Calculated properties

chalcostibite CuSbS2 in Pnma / PET-OMat-S (machine-learned potential) / volume per atom 21.2 A^3/atom; vs measured: volume 20.69 Å³/atom (diffraction)